DFT results

Calculations on CsRhTe$_2$ [R-3m, rhombohedral] with BEEF-vdW yield an orientationally averaged effective hole mass (harmonic average) of 0.365 m_e.

Calculations on cubic Laves phase TiCo$_2$ ((110) plane strained biaxially by +3%) with DFT-LDA yield a density of states within about 0.2 eV of the Fermi energy of 1.498 states/eV per atom, an energy relative to the unstrained structure of 27.83 meV/atom and a mean in-plane stress (negative in compression) of 12.13 GPa.

Calculations on SnCoGe [F-43m, cubic] with HSE12s yield a density of states within about 0.2 eV of the Fermi energy of 0.390 states/eV per atom.

Experimentally, ZnMoO4 (P2/c) has an optical gap of 3.17 eV (at an unstated temperature, by optical absorption, on a powder of microcrystals). Calculations on ZnMoO4 [P2/c] with HSE06 hybrid DFT yield a calculated direct band gap of 3.771 eV.